Formula	Space group	Theory	Remark	Result	experiment
MnCrAsO6	P42nm, #102	r²SCAN+U	-	dω/dP of the highest-frequency phonon 5.0 cm-1/GPa; mode gamma of the highest-energy phonon 1.46; smallest Gruneisen parameter of phonon modes at 50 cm-1 and above -4.6; K0 240 GPa	-
Sr3HoRhO6 (strontium holmium rhodium oxide)	R-3c, #167	r²SCAN	-	dω/dP of the highest-frequency phonon 4.7 cm-1/GPa; mode gamma of the highest-energy phonon 0.94; smallest Gruneisen parameter of phonon modes at 50 cm-1 and above 0.92; K0 118 GPa	-
DyZn2	Imma	r²SCAN	-	dω/dP of the highest-frequency phonon 4.2 cm-1/GPa; mode gamma of the highest-energy phonon 1.53; smallest Gruneisen parameter of phonon modes at 50 cm-1 and above 0.5; K0 74 GPa	-
Sr2IrO4	I41/acd	r²SCAN	In frozen waves, with the same functional and other k-points, the mode nearest to the one at 633 cm⁻¹ lies at 658, so that frequency is doubtful	dω/dP of the highest-frequency phonon 9.1 cm-1/GPa; mode gamma of the highest-energy phonon 1.84; smallest Gruneisen parameter of phonon modes at 50 cm-1 and above -0.2; K0 143 GPa	bulk modulus 162 GPa (20 K, synchrotron powder XRD in a diamond anvil cell with helium)
Pb4ZrTi3O12 (lead zirconium titanium oxide)	I4mm, #107	r²SCAN	-	dω/dP of the highest-frequency phonon 0.0 cm-1/GPa; mode gamma of the highest-energy phonon 0.00; K0 53 GPa	-
AgAlTe2	I-42d	r²SCAN+rVV10	-	dω/dP of the highest-frequency phonon 7.2 cm-1/GPa; mode gamma of the highest-energy phonon 1.13; smallest Gruneisen parameter of phonon modes at 50 cm-1 and above -0.3; K0 50 GPa	-
Mn2Ir	Cmcm	r²SCAN	-	dω/dP of the highest-frequency phonon 2.8 cm-1/GPa; mode gamma of the highest-energy phonon 1.71; smallest Gruneisen parameter of phonon modes at 50 cm-1 and above 1.44; K0 157 GPa	-
Y3Co2Ge4 (yttrium cobalt germanide)	C2/m, #12	r²SCAN	-	dω/dP of the highest-frequency phonon 4.5 cm-1/GPa; mode gamma of the highest-energy phonon 1.56; smallest Gruneisen parameter of phonon modes at 50 cm-1 and above 0.9; K0 97 GPa	-
Ag2CdSnSe3S	Cm, #8	r²SCAN+rVV10	-	dω/dP of the highest-frequency phonon 7.9 cm-1/GPa; mode gamma of the highest-energy phonon 1.33; smallest Gruneisen parameter of phonon modes at 50 cm-1 and above -1.1; K0 54 GPa	-
Hf3Cu4Ge2 (hafnium copper germanide)	P-62m, #189	r²SCAN	-	dω/dP of the highest-frequency phonon 2.8 cm-1/GPa; mode gamma of the highest-energy phonon 1.75; smallest Gruneisen parameter of phonon modes at 50 cm-1 and above 1.55; K0 154 GPa	-
BaCr2As2 (barium chromium arsenide)	I4/mmm, #139	r²SCAN	-	dω/dP of the highest-frequency phonon 5.4 cm-1/GPa; mode gamma of the highest-energy phonon 1.18; smallest Gruneisen parameter of phonon modes at 50 cm-1 and above 0.9; K0 55 GPa	-
YCo3Ga2	P6/mmm	r²SCAN	-	dω/dP of the highest-frequency phonon 4.1 cm-1/GPa; mode gamma of the highest-energy phonon 1.84; smallest Gruneisen parameter of phonon modes at 50 cm-1 and above 1.1; K0 130 GPa	-
Ge5Te6	R-3m	r²SCAN+rVV10	-	dω/dP of the highest-frequency phonon 1.7 cm-1/GPa; mode gamma of the highest-energy phonon 0.32; smallest Gruneisen parameter of phonon modes at 50 cm-1 and above 0.32; K0 38 GPa	-
YCu4Al8 intermetallic	I4/mmm, #139	r²SCAN	-	dω/dP of the highest-frequency phonon 6.0 cm-1/GPa; mode gamma of the highest-energy phonon 1.74; smallest Gruneisen parameter of phonon modes at 50 cm-1 and above 1.3; K0 114 GPa	-
BaSrMg2Si2	P4mm	r²SCAN	-	dω/dP of the highest-frequency phonon 5.5 cm-1/GPa; mode gamma of the highest-energy phonon 0.75; smallest Gruneisen parameter of phonon modes at 50 cm-1 and above 0.75; K0 40 GPa	-
ZrNi2 intermetallic	Fd-3m, #227	r²SCAN	-	dω/dP of the highest-frequency phonon 4.0 cm-1/GPa; mode gamma of the highest-energy phonon 2.16; smallest Gruneisen parameter of phonon modes at 50 cm-1 and above 1.7; K0 180 GPa	-
olivine-type Ca2SnS4	-	r²SCAN+rVV10	-	dω/dP of the highest-frequency phonon 7.2 cm-1/GPa; mode gamma of the highest-energy phonon 0.82; smallest Gruneisen parameter of phonon modes at 50 cm-1 and above -2.1; K0 44 GPa	-
LaYCu2O2Te2	P4mm, #99	r²SCAN	-	dω/dP of the highest-frequency phonon 5.1 cm-1/GPa; mode gamma of the highest-energy phonon 0.87; smallest Gruneisen parameter of phonon modes at 50 cm-1 and above 0.63; K0 75 GPa	-
Pd2NbAl intermetallic	P4/mmm, #123	r²SCAN	-	dω/dP of the highest-frequency phonon 3.5 cm-1/GPa; mode gamma of the highest-energy phonon 2.17; smallest Gruneisen parameter of phonon modes at 50 cm-1 and above 1.9; K0 189 GPa	-
Cs2H6TeO6Cl2	P21/c, #14	r²SCAN	-	dω/dP of the highest-frequency phonon -19.4 cm-1/GPa; mode gamma of the highest-energy phonon -0.10; smallest Gruneisen parameter of phonon modes at 50 cm-1 and above -0.15; K0 19 GPa	-
Zr2Ga3	Fdd2	r²SCAN	-	dω/dP of the highest-frequency phonon 3.6 cm-1/GPa; mode gamma of the highest-energy phonon 1.79; smallest Gruneisen parameter of phonon modes at 50 cm-1 and above 1.2; K0 121 GPa	-
Cu3V2O8 (copper vanadium oxide)	P21/c, #14	r²SCAN	-	dω/dP of the highest-frequency phonon -1.3 cm-1/GPa; mode gamma of the highest-energy phonon -0.08; smallest Gruneisen parameter of phonon modes at 50 cm-1 and above -0.3; K0 58 GPa	Cu3V2O8 (phase not stated): bulk modulus 52 GPa
pabstite (BaSnSi3O9)	-	r²SCAN	-	dω/dP of the highest-frequency phonon 7.3 cm-1/GPa; mode gamma of the highest-energy phonon 0.78; smallest Gruneisen parameter of phonon modes at 50 cm-1 and above -1.8; K0 119 GPa	-
NH4Al(CO3)(OH)2	Pnma	r²SCAN+rVV10	-	dω/dP of the highest-frequency phonon -17.9 cm-1/GPa; mode gamma of the highest-energy phonon -0.22; smallest Gruneisen parameter of phonon modes at 50 cm-1 and above -1.07; K0 44 GPa	-
Y2SiO5	Pnma, #62	r²SCAN	-	dω/dP of the highest-frequency phonon 4.4 cm-1/GPa; mode gamma of the highest-energy phonon 0.71; smallest Gruneisen parameter of phonon modes at 50 cm-1 and above -2.0; K0 160 GPa	Y2SiO5 (C2/c): bulk modulus 108 GPa (polycrystal, impulse excitation)
chalcopyrite ZnSnN2	I-42d	r²SCAN	-	dω/dP of the highest-frequency phonon 5.0 cm-1/GPa; mode gamma of the highest-energy phonon 1.13; smallest Gruneisen parameter of phonon modes at 50 cm-1 and above -0.1; K0 152 GPa	-
La2MgNiO6 (lanthanum magnesium nickel oxide)	R-3, #148	r²SCAN+U	-	dω/dP of the highest-frequency phonon 7.1 cm-1/GPa; mode gamma of the highest-energy phonon 1.69; smallest Gruneisen parameter of phonon modes at 50 cm-1 and above -1.49; K0 168 GPa	-
LaAg2Si2 (lanthanum silver silicide)	I4/mmm, #139	r²SCAN	-	dω/dP of the highest-frequency phonon 6.7 cm-1/GPa; mode gamma of the highest-energy phonon 1.55; smallest Gruneisen parameter of phonon modes at 50 cm-1 and above 1.55; K0 97 GPa	-
Pb5(PO4)3Br	P63/m	r²SCAN	-	dω/dP of the highest-frequency phonon -1.2 cm-1/GPa; mode gamma of the highest-energy phonon -0.06; smallest Gruneisen parameter of phonon modes at 50 cm-1 and above -0.6; K0 57 GPa	-
LaPt4In intermetallic	F-43m, #216	r²SCAN	-	dω/dP of the highest-frequency phonon 3.3 cm-1/GPa; mode gamma of the highest-energy phonon 2.52; smallest Gruneisen parameter of phonon modes at 50 cm-1 and above 2.1; K0 164 GPa	-
RbSn2Cl5 (rubidium tin chloride)	I4/mcm, #140	r²SCAN+rVV10	-	dω/dP of the highest-frequency phonon -5.1 cm-1/GPa; mode gamma of the highest-energy phonon -0.33; smallest Gruneisen parameter of phonon modes at 50 cm-1 and above -0.45; K0 17 GPa	-
SrTiSi2O7	Cmcm, #63	r²SCAN	-	dω/dP of the highest-frequency phonon 8.0 cm-1/GPa; mode gamma of the highest-energy phonon 0.63; smallest Gruneisen parameter of phonon modes at 50 cm-1 and above -0.8; K0 98 GPa	-